Simulation summary

With r2SCAN meta-GGA, we obtain for WC-type TaC a mean atomic volume of 11 Å^3/atom. When TaC (Fm-3m) is measured, the volume is 11.04 Å³/atom (diffraction).
With PET-MAD-S 1.6 (machine-learned potential), we obtain for FrCsAt2 in P4/mmm (+1.6% biaxial strain in the (001) plane) a mean atomic volume of 60 Å^3/atom.
Calculations on tetragonal CaCl2 with r2SCAN meta-GGA yield a mean atomic volume of 29 Å^3/atom. Experimentally, CaCl2 (Pnnm) has a volume of 28.09 Å³/atom (diffraction).
With r2SCAN+D3(BJ), we obtain for Sb2Se2BrCl in Cm a mean atomic volume of 29 Å^3/atom.